Simulation summary

| compound | space group | case | theory | remark | result | measured |
|---|---|---|---|---|---|---|
| tetragonal BTO | P4mm | -1.5% (100) biaxial strain | rigid-ion Morse (force field) | doubtful; without LO-TO splitting | top zone-centre optical mode 662 cm-1 | unstrained BaTiO3 (P4mm): highest zone-centre phonon 515 cm⁻¹ (single crystal, Raman) |
| RuNi2Ge | Fm-3m | - | RPBE | - | average volume per atom 12.9 A^3/atom | - |
| CaSrSn2O6 | P4/mmm | - | DFT-PBE | doubtful | harmonic mean of the directional hole effective masses 1.038 m₀ | - |
| WSiC2 | P3m1 | - | PET-MAD-S 1.6 (machine-learned potential) | - | Hill shear modulus 106.9 GPa; VRH Young's modulus 279.4 GPa; elastic stiffness coefficient c11 406.8 GPa; elastic stiffness coefficient c12 156.9 GPa; elastic stiffness coefficient c13 135.7 GPa; elastic stiffness coefficient c33 511.4 GPa | - |